Calculated properties

* Zn2Sn2AsP2Sb (P1): GGA-PBEsol volume 25 Å³ per atom
* CuLu₃GeS₇ (P6₃), at a pressure of 10 GPa: HSE volume 18 Å³ per atom
* Fe₇Co₂ intermetallic (P3̄m1), biaxially strained by +1.5% in the (0001) plane: optPBE-vdW volume 12 Å³ per atom
* strontium gallium arsenide Sr₃Ga₂As₄ (C2/m), uniaxially strained by -0.5% along [010]: PET-OMAD-S (machine-learned potential) volume 26 Å³ per atom
* Cs4AsI (R-3m): PET-MAD-S 1.6 (machine-learned potential) volume 59 Å³ per atom
* PbGe₂SeTe₂ (I4/mmm): GGA-PBEsol volume 27 Å³ per atom
* Fe₂YGeP (I4mm), uniaxially strained by -1.2% along [110]: r²SCAN volume 15 Å³ per atom
* scandium titanium zinc nitride Sc₂TiZnN (P4/mmm), uniaxially strained by -4.5% along [001]: GGA-PBEsol volume 15 Å³ per atom
* arsenic dioxide (Pmna): r²SCAN+D3(BJ) volume 13 Å³ per atom; vs experiment: AsO2 (Pnma): volume = 13.63 Å³/atom (diffraction)
* molybdenum chromium carbide Mo₂Cr₂C₃ (C2/m): r²SCAN volume 11 Å³ per atom
* La₃Li₂Sn₂ intermetallic (Immm), biaxially strained by +2.4% in the (001) plane: PET-MAD-S 1.6 (machine-learned potential) volume 30 Å³ per atom
* Mo7Co6 (R-3m), +4.5% uniaxial strain along [1-100]: r²SCAN volume 13 Å³ per atom
* iron aluminum silicide FeAlSi₂ (Cmcm), uniaxially strained by +4.5% along [001]: GGA-PBEsol volume 13 Å³ per atom
* Cu4I3Cl (P-43m), -1% biaxial strain in the (001) plane: PET-OMAD-S+D3(BJ) (machine-learned potential) volume 23 Å³ per atom
* tin lead silicide Sn₇Pb₂Si₅ (R3m): GGA-PBEsol volume 30 Å³ per atom
* niobium dioxide (Fm3̄m): PET-OMat-S (machine-learned potential) volume 11 Å³ per atom; vs experiment: NbO2 (I41/a): volume = 11.71 Å³/atom (diffraction)
* Fe₇Sn intermetallic (I4/mmm): r²SCAN volume 13 Å³ per atom
* Ru₃Ni₇ intermetallic (C2/m): MACE-MPA-0 (machine-learned potential) volume 12 Å³ per atom
* GaSbSe₂Te (P3m1): r²SCAN+rVV10 volume 26 Å³ per atom
* indium gallium aluminum antimonide InGa₂Al₃Sb₆ (R3): MS1 volume 30 Å³ per atom
* mercury zinc sulfide Hg₃Zn₂S₅ (R3m), biaxially strained by +1% in the (112̄0) plane: r²SCAN volume 24 Å³ per atom
* Al4InGaN2 (P-6m2): r²SCAN+SOC volume 13 Å³ per atom
* Co₂AgNi₅ intermetallic (P2), biaxially strained by +0.75% in the (001) plane: EAM (force field) volume 12 Å³ per atom
* MgBePbGeAs4 (C2): PET-MAD-S 1.6+D3(BJ) (machine-learned potential) volume 24 Å³ per atom
* rhodium manganese arsenide Rh₃MnAs₄ (Pm): MACE-MPA-0 (machine-learned potential) volume 16 Å³ per atom
* MgHfCo₂ intermetallic (Fm3̄m): PET-OMat-S (machine-learned potential) volume 14 Å³ per atom
* CF4 (Fdd2): r²SCAN+D3(BJ) volume 13 Å³ per atom; vs experiment: CF4 (C2/c): volume = 13.28 Å³/atom (diffraction)
* Fe₇Pd intermetallic (I4/mmm): HSE (remark: doubtful: it relaxed to a cell whose proportions differ from the given one's by over 8%) volume 13 Å³ per atom
* titanium vanadium oxide TiVO₃ (R3c): r²SCAN (remark: not the ground state) volume 10 Å³ per atom
* iridium germanide IrGe (Pnma): HSE volume 15 Å³ per atom; vs experiment: volume = 15.37 Å³/atom (diffraction)
* Y₄SeTe₅ (C2/m), biaxially strained by -2.4% in the (010) plane: GGA-PBEsol volume 31 Å³ per atom
* PdCuAsO (P4/nmm), +1.5% biaxial strain in the (001) plane: SevenNet-l3i5 (machine-learned potential) volume 17 Å³ per atom